compound  symmetry  method  remark  result  experiment
rhombohedral Cu2Se3  R-3m, No. 166  r2SCAN+D3(BJ)  -  calculated density 6.967 g/cm³; average nearest-neighbour interatomic distance 2.466 Å; unit-cell parameter a 3.631 Å; lattice constant c 22.80 Å; mean first-shell distance at the Se site 2.509 Å  -
rhombohedral La4PTe3  R-3m, No. 166  r2SCAN  -  calculated density 6.186 g/cm³; average nearest-neighbour interatomic distance 3.146 Å; unit-cell parameter a 4.457 Å; lattice constant c 45.37 Å; minimum pair distance r_min around La sites 3.012 Å  -
tetragonal Sc3Ag2In  P4/mmm, No. 123  r2SCAN  -  calculated density 6.186 g/cm³; average nearest-neighbour interatomic distance 2.973 Å; unit-cell parameter a 3.449 Å; lattice constant c 10.50 Å; ⟨dNN⟩ (Ag site, 8-fold coordination) 2.962 Å  -
orthorhombic MoWTiHf2N5  Imm2, No. 44  PBEsol  -  calculated density 12.02 g/cm³; average nearest-neighbour interatomic distance 2.150 Å; unit-cell parameter a 3.084 Å; lattice constant b 4.324 Å; lattice constant c 15.64 Å; ⟨dNN⟩ (Mo site, 6-fold coordination) 2.168 Å  -
triclinic ZnBiAsO5  P-1, No. 2  HSE06  -  calculated density 6.555 g/cm³; average nearest-neighbour interatomic distance 1.825 Å; unit-cell parameter a 5.241 Å; lattice constant b 6.956 Å; lattice constant c 6.919 Å; ⟨dNN⟩ (Zn site, 6-fold coordination) 2.151 Å  -
Mo4Au3O12  Im-3  r2SCAN  -  calculated density 8.554 g/cm³; average nearest-neighbour interatomic distance 2.018 Å; unit-cell parameter a 7.680 Å; ⟨dNN⟩ (Au site, 4-fold coordination) 2.295 Å  -
monoclinic cesium tetraiodozincate  P2_1/m, No. 11  PBEsol  -  calculated density 4.400 g/cm³; average nearest-neighbour interatomic distance 2.949 Å; unit-cell parameter a 7.697 Å; lattice constant b 8.113 Å; lattice constant c 10.77 Å; angle between the a and c axes of the conventional cell 109.7 °  -
tetragonal CePdAs2  P4/nmm, No. 129  PBEsol  -  calculated density 8.518 g/cm³; average nearest-neighbour interatomic distance 2.742 Å; unit-cell parameter a 3.975 Å; lattice constant c 9.781 Å; ⟨dNN⟩ (Ce site, 12-fold coordination) 3.082 Å  -
C4H24Cl2N8NiO8Te4  P-1  rVV10  -  calculated density 2.823 g/cm³; average nearest-neighbour interatomic distance 1.336 Å; unit-cell parameter a 7.805 Å; lattice constant b 8.865 Å; lattice constant c 9.156 Å; ⟨dNN⟩ (Te site, 2-fold coordination) 1.971 Å  -
tetragonal MgZn4SSe4  I-4m2, No. 119  PBEsol  -  calculated density 4.690 g/cm³; average nearest-neighbour interatomic distance 2.425 Å; unit-cell parameter a 3.982 Å; lattice constant c 28.31 Å; ⟨dNN⟩ (Mg site, 4-fold coordination) 2.544 Å  -
trigonal In5AlN6  P3m1, No. 156  r2SCAN  -  calculated density 6.424 g/cm³; average nearest-neighbour interatomic distance 2.090 Å; unit-cell parameter a 3.461 Å; lattice constant c 17.07 Å; ⟨dNN⟩ (N site, 4-fold coordination) 2.126 Å  -
monoclinic CaAgZnSi2  C2, No. 5  r2SCAN  -  calculated density 4.859 g/cm³; average nearest-neighbour interatomic distance 2.577 Å; unit-cell parameter a 5.940 Å; lattice constant b 17.77 Å; lattice constant c 6.014 Å; angle between the a and c axes of the conventional cell 119.5 °  -
tetragonal InFeRh4Al2  P4/mmm, No. 123  r2SCAN  not the ground state  calculated density 9.353 g/cm³; average nearest-neighbour interatomic distance 2.619 Å; unit-cell parameter a 4.306 Å; lattice constant c 6.093 Å; ⟨dNN⟩ (In site, 8-fold coordination) 2.675 Å  -
L21 Ni2MnSn  -  PBEsol  -  calculated density 9.120 g/cm³; average nearest-neighbour interatomic distance 2.582 Å; unit-cell parameter a 5.962 Å; ⟨dNN⟩ (Sn site, 8-fold coordination) 2.582 Å  a = 6.052 Å
orthorhombic MgCd3Nb4Bi4  Amm2, No. 38  r2SCAN  -  calculated density 9.398 g/cm³; average nearest-neighbour interatomic distance 3.006 Å; unit-cell parameter a 6.157 Å; lattice constant b 6.156 Å; lattice constant c 14.63 Å; ⟨dNN⟩ (Nb site, 12-fold coordination) 3.054 Å  -
rhombohedral GeNS3  R-3, No. 148  r2SCAN+rVV10  -  calculated density 3.472 g/cm³; average nearest-neighbour interatomic distance 1.886 Å; unit-cell parameter a 5.571 Å; lattice constant c 19.52 Å; ⟨dNN⟩ (Ge site, 6-fold coordination) 2.640 Å  -
In2Ga2PSb3  P3m1  r2SCAN  -  calculated density 5.333 g/cm³; average nearest-neighbour interatomic distance 2.652 Å; unit-cell parameter a 4.361 Å; lattice constant c 14.47 Å; ⟨dNN⟩ (P site, 4-fold coordination) 2.585 Å  -
rhombohedral MgCdHg2Se4  R3m, No. 160  r2SCAN  -  calculated density 6.196 g/cm³; average nearest-neighbour interatomic distance 2.634 Å; unit-cell parameter a 4.331 Å; lattice constant c 42.25 Å; ⟨dNN⟩ (Se site, 4-fold coordination) 2.649 Å  -
orthorhombic BaNi2Ga5  Immm, No. 71  r2SCAN  -  calculated density 6.896 g/cm³; average nearest-neighbour interatomic distance 2.500 Å; unit-cell parameter a 4.077 Å; lattice constant b 6.983 Å; lattice constant c 10.21 Å; ⟨dNN⟩ (Ni site, 7-fold coordination) 2.446 Å  -
trigonal Ti2Nb2CN  P3m1, No. 156  r2SCAN  -  calculated density 6.382 g/cm³; average nearest-neighbour interatomic distance 2.138 Å; unit-cell parameter a 3.072 Å; lattice constant c 9.790 Å; ⟨dNN⟩ (Ti site, 3-fold coordination) 2.117 Å  -
tetragonal Rb2CdPbTe4  P4/nbm, No. 125  r2SCAN  -  calculated density 5.515 g/cm³; average nearest-neighbour interatomic distance 3.110 Å; unit-cell parameter a 8.933 Å; lattice constant c 7.554 Å  -
RuN3O3Cl  P63mc  HSE06+D3  -  calculated density 2.619 g/cm³; average nearest-neighbour interatomic distance 1.387 Å; unit-cell parameter a 7.232 Å; lattice constant c 6.343 Å; mean first-shell distance at the Cl site 2.370 Å  -
Rb2TlRuF6  Fm-3m  r2SCAN  -  calculated density 5.121 g/cm³; average nearest-neighbour interatomic distance 2.308 Å; unit-cell parameter a 9.149 Å; ⟨dNN⟩ (Tl site, 6-fold coordination) 2.572 Å  -
MgCd2Zn2O5  C2  r2SCAN  -  calculated density 5.644 g/cm³; average nearest-neighbour interatomic distance 2.045 Å  -
rhombohedral Mn5CoNi  R3m, No. 160  PBEsol  -  calculated density 9.057 g/cm³; average nearest-neighbour interatomic distance 2.412 Å; unit-cell parameter a 2.438 Å; lattice constant c 41.93 Å; ⟨dNN⟩ (Mn site, 12-fold coordination) 2.438 Å  -
orthorhombic copper zinc silicon sulfide  Ama2, No. 40  r2SCAN  -  calculated density 4.041 g/cm³; average nearest-neighbour interatomic distance 2.198 Å; unit-cell parameter a 7.446 Å; lattice constant b 7.442 Å; lattice constant c 10.35 Å; ⟨dNN⟩ (Si site, 4-fold coordination) 2.151 Å  Cu2ZnSiS4 (β, orthorhombic): density 3.981 g/cm³ (180 K, X-ray density)
cubic CrAg3  Pm-3m, No. 221  r2SCAN  -  calculated density 9.062 g/cm³; average nearest-neighbour interatomic distance 2.898 Å; unit-cell parameter a 4.098 Å; ⟨dNN⟩ (Cr site, 12-fold coordination) 2.898 Å  -
monoclinic Hf3Ta4N7  C2/m, No. 12  r2SCAN  -  calculated density 14.45 g/cm³; average nearest-neighbour interatomic distance 2.196 Å; unit-cell parameter a 10.32 Å; lattice constant b 3.128 Å; lattice constant c 9.689 Å; angle between the a and c axes of the conventional cell 93.78 °  -
trigonal CsHgScF6  P312, No. 149  HSE06  -  calculated density 4.246 g/cm³; average nearest-neighbour interatomic distance 2.178 Å; unit-cell parameter a 5.975 Å; lattice constant c 6.229 Å; ⟨dNN⟩ (Sc site, 6-fold coordination) 2.034 Å  -
trigonal TaSn2PtTe8  P3m1, No. 156  r2SCAN+rVV10  -  calculated density 7.661 g/cm³; average nearest-neighbour interatomic distance 2.851 Å; unit-cell parameter a 4.020 Å; lattice constant c 25.31 Å; ⟨dNN⟩ (Te site, 3-fold coordination) 2.852 Å  -
hexagonal Na2Ag2GeSn  P-6m2, No. 187  r2SCAN  -  calculated density 6.033 g/cm³; average nearest-neighbour interatomic distance 2.849 Å; unit-cell parameter a 4.796 Å; lattice constant c 6.259 Å; ⟨dNN⟩ (Ag site, 3-fold coordination) 2.769 Å  -
trigonal V2TiSi2C5  P3m1, No. 156  r2SCAN  -  calculated density 3.899 g/cm³; average nearest-neighbour interatomic distance 1.913 Å; unit-cell parameter a 3.151 Å; lattice constant c 13.18 Å; ⟨dNN⟩ (V site, 4-fold coordination) 1.951 Å  -